Simulation summary

Compound; Symmetry; Case; Functional; Remark; Result; experiment
Pb3Ti2SnO9; P4mm; -2% biaxial strain in the (100) plane; DFT (PBEsol); -; "c lattice constant 12.18 Å; crystallographic density Dx 8.626 g/cm³; mean nearest-neighbor separation 2.047 Å; minimum first-shell distance around Pb 2.506 Å; d_max from Pb to its first coordination shell 3.070 Å; (100) out-of-plane strain 1.661 %"; -
Ba2HfS4; I4/mmm; -0.75% biaxial strain in the (100) plane; DFT (PBE); -; "c lattice constant 15.66 Å; crystallographic density Dx 5.023 g/cm³; mean nearest-neighbor separation 2.662 Å; d_max from Ba to its first coordination shell 3.519 Å; (100) out-of-plane strain 0.344 %"; unstrained Ba2HfS4 (I4/mmm): a = 4.834, c = 15.842 Å (powder X-ray diffraction)
ordered Ge0.1Si0.9; I-4m2; +0.8% uniaxial strain along [100]; DFT (PBEsol); -; "c lattice constant 27.14 Å; crystallographic density Dx 2.650 g/cm³; mean nearest-neighbor separation 2.360 Å; minimum first-shell distance around Ge 2.387 Å; d_max from Ge to its first coordination shell 2.393 Å; average transverse strain -0.174 %"; -
HfZr2TiO8; I-4; +1.5% biaxial strain in the (110) plane; DFT (PBE); -; "c lattice constant 10.70 Å; crystallographic density Dx 6.553 g/cm³; mean nearest-neighbor separation 1.977 Å; minimum first-shell distance around Ti 1.845 Å; d_max from Ti to its first coordination shell 1.887 Å; (110) out-of-plane strain -2.110 %"; -
Sr2ZrTiO6; Pmm2; -; DFT (PBEsol); doubtful; "c lattice constant 4.105 Å; mean Zr-site bond distance (CN = 6) 2.051 Å"; -
InAlO3; R3c; +1% biaxial strain in the (11-20) plane; DFT (PBEsol); -; "c lattice constant 13.47 Å; crystallographic density Dx 6.090 g/cm³; mean nearest-neighbor separation 1.938 Å; minimum first-shell distance around O 1.890 Å; d_max from O to its first coordination shell 2.293 Å; (11-20) out-of-plane strain -0.659 %"; -
TlGaSSe; P-6m2; +1% uniaxial strain along [11-20]; rVV10; -; "c lattice constant 16.23 Å; crystallographic density Dx 5.863 g/cm³; mean nearest-neighbor separation 2.588 Å; minimum first-shell distance around Ga 2.454 Å; d_max from Ga to its first coordination shell 2.497 Å; average transverse strain -0.299 %"; -
rutile tin dioxide; P42/mnm; -2% uniaxial strain along [100]; DFT (PBEsol); -; "c lattice constant 3.224 Å; crystallographic density Dx 6.865 g/cm³; mean nearest-neighbor separation 2.061 Å; minimum first-shell distance around O 2.061 Å; d_max from O to its first coordination shell 2.073 Å; average transverse strain 0.757 %"; "unstrained SnO2 (cassiterite, P42/mnm): density = 6.9 g/cm³ (average for mineral); unstrained SnO2 (rutile, P42/mnm): a = 4.74, c = 3.19 Å"
Pb4SnS3Se2; I4mm; +1% uniaxial strain along [100]; r2SCAN meta-GGA; -; "c lattice constant 30.27 Å; crystallographic density Dx 7.221 g/cm³; mean nearest-neighbor separation 2.892 Å; minimum first-shell distance around Sn 2.739 Å; d_max from Sn to its first coordination shell 3.264 Å; average transverse strain -0.301 %"; -
Fe6Co6PtNi; P4mm; +0.5% biaxial strain in the (100) plane; DFT (PBE); -; "c lattice constant 20.40 Å; crystallographic density Dx 9.446 g/cm³; mean nearest-neighbor separation 2.458 Å; minimum first-shell distance around Ni 2.472 Å; d_max from Ni to its first coordination shell 2.479 Å; (100) out-of-plane strain -0.674 %"; -
PbSiGe2; P-4m2; +1.2% uniaxial strain along [100]; DFT (PBEsol); -; "c lattice constant 5.984 Å; crystallographic density Dx 6.083 g/cm³; mean nearest-neighbor separation 2.511 Å; minimum first-shell distance around Si 2.451 Å; d_max from Si to its first coordination shell 2.462 Å; average transverse strain -0.289 %"; -
TiTaCo6; P4/mmm; +3% uniaxial strain along [100]; DFT (PBEsol); -; "c lattice constant 7.044 Å; crystallographic density Dx 10.56 g/cm³; mean nearest-neighbor separation 2.484 Å; minimum first-shell distance around Ta 2.518 Å; d_max from Ta to its first coordination shell 2.566 Å; average transverse strain -0.980 %"; -
LaLuO2S; P3m1; -1.5% biaxial strain in the (0001) plane; DFT (PBE); doubtful; "c lattice constant 8.219 Å; minimum first-shell distance around O 1.975 Å"; -
CuGaO2 (copper gallium oxide); R3m; +1.2% biaxial strain in the (10-10) plane; DFT-LDA; -; "c lattice constant 15.52 Å; crystallographic density Dx 5.944 g/cm³; mean nearest-neighbor separation 1.881 Å; minimum first-shell distance around Ga 1.832 Å; d_max from Ga to its first coordination shell 1.944 Å; (10-10) out-of-plane strain -1.474 %"; unstrained CuGaO2 (R-3m): density = 6.034 g/cm³ (X-ray)
AsF5 (arsenic pentafluoride); I4/m; -; PBE+D3(BJ); -; "c lattice constant 3.856 Å; crystallographic density Dx 3.429 g/cm³; mean nearest-neighbor separation 1.761 Å; minimum first-shell distance around As 1.728 Å; d_max from As to its first coordination shell 1.928 Å"; -
Pb2HfRuO6; I4/m; -1.2% biaxial strain in the (110) plane; DFT (PBEsol); -; "c lattice constant 7.975 Å; crystallographic density Dx 10.37 g/cm³; mean nearest-neighbor separation 2.099 Å; minimum first-shell distance around Hf 2.033 Å; d_max from Hf to its first coordination shell 2.075 Å; (110) out-of-plane strain 0.788 %"; -